DFT results

formula; symmetry; case; method; remark; result; observed
VRu2Zn; P4/mmm; -1.5% uniaxial strain along [110], other dimensions held; SCAN; -; computed energy band gap 0.00 eV; -
rhombohedral KNCO; R3m, No. 160; -; SevenNet-0 (machine-learned potential); -; mean atomic volume 20.7 Å³/atom; -
In2O3; C2/m; -3% uniaxial strain along [100]; PBE0; -; mean atomic volume 12.1 Å³/atom; unstrained In2O3 (R-3c): volume = 12.61 Å³/atom (diffraction)
tetragonal LaTi₂Ga₄; I4/mmm, No. 139; -; LDA; -; mean atomic volume 17.5 Å³/atom; -
L12 Ag₃In; -; -; GGA-PBEsol; -; mean density of states in a window of roughly ±0.4 eV centred on EF 0.302 states/eV per atom; -
tetragonal Pd₃Sn; I4/mmm, No. 139; on the lattice of Ni3Sn; r²SCAN; -; "in-plane ρ0 × λ (⊥ c) 11.88 10⁻¹⁶ Ω m²; bulk resistivity × MFP, c direction 6.310 10⁻¹⁶ Ω m²"; -
La3Y3Zn3AlIn2; Imm2; -; TM; -; mean density of states in a window of roughly ±0.4 eV centred on EF 0.760 states/eV per atom; -
cubic WAl; Fd3̄m, No. 227; -; vdW-DF3-opt1; without LO-TO splitting; ω_max(Γ) 346 cm^-1; -